Computed values

rigid-ion Morse (force field) gives Al2O3 (space group Pna2_1) ((010) biaxial strain, ε = -2.4%) a volume of 8 Å3/atom. Experimentally, unstrained Al2O3 (Pna21) has a volume of 8.97 Å³/atom (diffraction).
r2SCAN predicts that TaW3GeSi7 (space group Cm) (+3% uniaxial strain along [010]) (remark: doubtful: the average over energy may be far from the value at the Fermi level itself, and can even change the other way) has a density of states N(E) averaged over approximately EF ± 0.4 eV of 0.191 states/eV per atom.
PBEsol predicts that ZrLiPb2 (space group P4/nmm) (in the ZrCuPb2 lattice) has a mean nearest-neighbour distance of 2.878 Å and a mean distance d_avg of the 12 nearest atoms from the Li site of 2.947 Å.
PBEsol gives YbMg2 (space group P63/mmc) (remark: 4f levels left out) a calculated band-gap energy of 0.0 eV.
PBE gives CdHgZnTe3 (space group P3m1) a volume of 35 Å3/atom.
PBEsol gives PbSrTi2O6 (space group P4mm) (remark: doubtful: it includes the strain energy of another functional's geometry) a formation energy per atom of -2.8 eV per atom.
PBE gives CoFe (space group Cmmm) a total magnetic moment per atom of 2.2 μ_B/atom. Measurements on CoFe (Pm-3m) find a saturation moment per atom of 2.42 μB (ordered alloy).
rev-vdW-DF2 predicts that La2FeAlO6 (space group Pmmm) has a density ρ of 6.880 g/cm³, a mean nearest-neighbour distance of 2.051 Å, a lattice parameter a of 3.781 Å, a unit-cell edge length b of 3.811 Å, a c of 7.649 Å and a mean distance d_avg of the 4 nearest atoms from the La site of 2.683 Å.
r2SCAN predicts that Hg2Zn2S3Se (space group P3m1) has a hole effective mass (harmonic mean over directions) of 0.265 mₑ.
PBE+D3(BJ) predicts that PdPtSe2 (space group C2/m) (on the lattice of PdPtTe2) has a density of states N(E) averaged over approximately EF ± 0.2 eV of 0.609 states/eV per atom.
PW91 predicts that SrAl2HfO6 (space group P4/mmm) has a calculated band-gap energy of 2.1 eV.
HSE06 predicts that HgMnAl4Se8 (space group F-43m) (remark: not the ground state) has a calculated band-gap energy of 1.8 eV.
PBE0 predicts that ordered ZnSe0.5Te0.5 (space group P-4m2) ((100) biaxial strain, ε = +0.5%) has a calculated band-gap energy of 2.6 eV. When unstrained ZnSe0.5Te0.5 (alloy, F-43m) is measured, the band gap is 2.12 eV.
HSE06 predicts that wurtzite HgS has a calculated smallest valence-to-conduction band gap at the same k-point of 0.409 eV. When HgS (P3121) is measured, the band gap is 2.0 eV (red form).
LDA predicts that antifluorite Li2Se has a hole effective mass (harmonic mean over directions) of 0.563 mₑ.
PBEsol gives GeSi2 (space group P-3m1) ((0001) biaxial strain, ε = +1%) (remark: without LO-TO splitting) a highest phonon wavenumber at q = 0 (without LO–TO splitting) of 485 1/cm.